CrAl19O30 (space group P1, #1) was studied in r2SCAN+U (remark: the magnetic order is undecided), where its maximum local magnetic moment equals 2.40 μB, its magnetization equals 0.08 T and its magnetic energy difference ΔE = E_other − E_FM (lowest-energy other order) equals -1 meV per magnetic atom.

Within r²SCAN, MnFeB (space group C2/m) is found to have a net magnetic moment μ of 0.0 μB per atom.

AlB2 (aluminium diboride) (space group P6/mmm, #191) was studied in r²SCAN, where its mean atomic volume equals 8 Å³ per atom.

Within r²SCAN, antifluorite dimagnesium germanide is found to have a max. principal κ_L (300 K, BTE, r2SCAN) of 10.12 W/mK.

Within HSE06, Cs6PdTa4F28 (space group P-1) is found to have a calculated band gap E_g of 4.4 eV.

Within HSE06, Zn3TeO6 (space group R-3) is found to have a mean atomic volume of 11 Å³ per atom. Measurements on Zn3TeO6 (C2/c) find a volume of 11.32 Å³/atom (293 K, diffraction).

ZrSn2O6 (space group Pbcn) was studied in r²SCAN, where its mass density equals 6.48 g/cc, its decomposition energy (negative if stable) equals 31 meV/atom and its crystal binding energy relative to isolated atoms equals 5.71 eV atom⁻¹.

Within r²SCAN, NbSr2Li3P4 (space group P-3m1, #164) is found to have a calculated band gap E_g of 0.8 eV.

Ge3SiO8 (space group P3_221, #154) was studied in r²SCAN, where its bulk modulus B_0 equals 43 GPa.

Within r²SCAN, a Nb2AlGdO6(010) slab (space group Ima2, #46) (remark: may be polar) is found to have a surface energy σ of 1.4 J m⁻².

Al2InSb3 (space group Amm2, #38) was studied in r2SCAN+rVV10, where its mean atomic volume equals 32 Å³ per atom.

Within PBEsol, an Y4BS3(100) slab (space group I4/mmm, #139) is found to have a surface energy σ of 0.8 J m⁻².